Simulation summary

## monoclinic Zr2Ti2C3 (space group C2/m, No. 12), (201) face
r2SCAN results
surface energy: 2.18 J/m2

## rhombohedral La2ThB6C3 (space group R-3m, No. 166)
r2SCAN results
calculated band gap: 0.00 eV

## Rb24La7VSb16O48 (space group P-3m1)
r2SCAN results
calculated band gap: 1.14 eV

## tetragonal Mg4TcIn8Sn3As16 (space group I-4m2, No. 119)
r2SCAN+rVV10 results
largest atomic moment: 0.62 μB
magnetisation: 0.00 T
lead of parallel spins over the best other order: -4 meV per magnetic atom

## Pb2CdBr6 (space group P-31m)
HSE06 results
calculated band gap: 3.65 eV

## orthorhombic BiSbSe3
r2SCAN+rVV10 results
shear modulus: 12 GPa
Young's modulus: 32 GPa

## C15 ZrZn2 (space group Fd-3m, No. 227)
r2SCAN results
volume: 16.6 Å³/atom
experimental value: volume = 16.86 Å³/atom (diffraction)

## cubic ZrIr7 (space group Fm-3m, No. 225), (111) face
r2SCAN results
adsorption energy of H2O by r2SCAN: -1.10 eV
adsorption energy of NH3 by r2SCAN: -1.41 eV
adsorption energy of H2O less that of NH3 by r2SCAN: 0.306 eV